Simulation summary

PBEsol predicts that L10 TiGa in P4/mmm has an enthalpy of formation of -0.53 eV atom⁻¹.
PBEsol gives In4 K1 Na3 Te8 in P422, No. 89 an enthalpy of formation of -0.58 eV atom⁻¹.
LDA gives Cd1 Mg1 S1 Te1 in Cm, No. 8 (remark: doubtful: it includes the strain energy of another functional's geometry) an enthalpy of formation of -0.79 eV atom⁻¹.
PET-OMAD-S (machine-learned potential) predicts that cubic Ca2Si has an enthalpy of formation of -0.47 eV atom⁻¹. Measurements on Ca2Si (Pnma) find a formation enthalpy of -168 kJ/mol (powder, 298 K, Knudsen effusion mass spectrometry and microbalance).
LDA predicts that a nanosheet of Ga8 S4 Se3 Te1 (remark: doubtful: it includes the strain energy of another functional's geometry) has an enthalpy of formation of -0.55 eV atom⁻¹.
r²SCAN predicts that Li2FCl in P3m1 has an enthalpy of formation of -2.50 eV atom⁻¹.
PBEsol predicts that Al2 C1 Mo4 N1 in P-3m1, No. 164 (remark: doubtful: it includes the strain energy of another functional's geometry) has an enthalpy of formation of -0.24 eV atom⁻¹.
LDA predicts that Li4 O6 Ti1 Zr1 in C2, No. 5 (remark: doubtful: it includes the strain energy of another functional's geometry) has an enthalpy of formation of -2.99 eV atom⁻¹.
PBEsol predicts that Pt2 Si4 Ti1 Zr1 in Pm, No. 6 (remark: doubtful: it includes the strain energy of another functional's geometry) has an enthalpy of formation of -0.58 eV atom⁻¹.
r2SCAN+D4 predicts that H2 O4 P1 Rb1 in P21/m, No. 11 has an enthalpy of formation of -1.97 eV atom⁻¹. In experiments on H2 O4 P1 Rb1 (I-42d), the formation enthalpy is -2.0336 eV/atom (298 K).
PBEsol predicts that F3 H1 Na4 in Pm-3m, No. 221 has an enthalpy of formation of -2.09 eV atom⁻¹.
PBEsol predicts that As1 O2 Rb1 in Pbcm, No. 57 has an enthalpy of formation of -1.52 eV atom⁻¹.
PBEsol gives Al3 Ta1 Ti2 in Pmmm, No. 47 an enthalpy of formation of -0.36 eV atom⁻¹.
PBEsol predicts that Nb3 Sb1 in Pm-3n, No. 223 has an enthalpy of formation of -0.34 eV atom⁻¹.
PBEsol gives O8 Si3 Zr1 in Cmmm, No. 65 an enthalpy of formation of -2.81 eV atom⁻¹.
r2SCAN+rVV10 gives S11 Se1 in C2, No. 5 (remark: doubtful: it includes the strain energy of another functional's geometry) an enthalpy of formation of -0.05 eV atom⁻¹.
SevenNet-l3i5 (machine-learned potential) predicts that ThGeTe in I4/mmm has an enthalpy of formation of -1.01 eV atom⁻¹.
PBEsol gives monoclinic ZrO2 in P21/c, No. 14 (remark: doubtful: it includes the strain energy of another functional's geometry) an enthalpy of formation of -3.55 eV atom⁻¹. Measurements on it find a formation enthalpy of -1100.6 kJ/mol (monoclinic, 298 K).
SCAN predicts that Mg3Sb2 in Pn-3m has an enthalpy of formation of -0.30 eV atom⁻¹. In experiments on Mg3Sb2 (P-3m1), the formation enthalpy is -68.1 kcal/mol, or -0.591 eV/atom.
PET-OMAD-S (machine-learned potential) gives C3 Nb1 Ta2 in C2/m, No. 12 an enthalpy of formation of -0.67 eV atom⁻¹.
AM05 gives NbTiN2 in P-3m1 (remark: doubtful: it includes the strain energy of another functional's geometry) an enthalpy of formation of -1.53 eV atom⁻¹.
PBE+D3(BJ) predicts that a nanosheet of Bi3 Sb1 Te6 in Cm, No. 8 (1 layer) has an enthalpy of formation of -0.11 eV atom⁻¹.
PBE gives HfPbGeSiO8 in P-1 an enthalpy of formation of -2.02 eV atom⁻¹.
PBE+D3(BJ) predicts that TaTe2 in P63/mmc has an enthalpy of formation of -0.34 eV atom⁻¹.
LDA predicts that In3 N8 Sc3 Y2 in Cmm2, No. 35 (remark: doubtful: it includes the strain energy of another functional's geometry) has an enthalpy of formation of -1.38 eV atom⁻¹.
PBE predicts that O4 Sn1 Ti1 in Cmmm, No. 65 (remark: doubtful: it includes the strain energy of another functional's geometry) has an enthalpy of formation of -2.30 eV atom⁻¹.
PET-OMat-S (machine-learned potential) predicts that Ge2 Ni1 Pt1 in Pmc21, No. 26 has an enthalpy of formation of -0.38 eV atom⁻¹.
LDA gives O3 Pb1 Sr1 in Cmcm, No. 63 (remark: doubtful: it includes the strain energy of another functional's geometry) an enthalpy of formation of -2.08 eV atom⁻¹. Experiment gives O3 Pb1 Sr1 (Pnma) a formation enthalpy of -949.4 kJ/mol (powder, 298.15 K, isoperibol solution calorimetry in 6M HCl).
MACE-MPA-0+D3(BJ) (machine-learned potential) predicts that Hg1 S6 Zn5 in Pm, No. 6 has an enthalpy of formation of -0.75 eV atom⁻¹.
PBE gives MnPtSb in F-43m an enthalpy of formation of -0.37 eV atom⁻¹.
PBE gives Cd4 Se3 Te1 in Pmm2, No. 25 an enthalpy of formation of -0.57 eV atom⁻¹.
optB88-vdW predicts that Ag3 Cu1 O2 in R-3m, No. 166 has an enthalpy of formation of -0.29 eV atom⁻¹.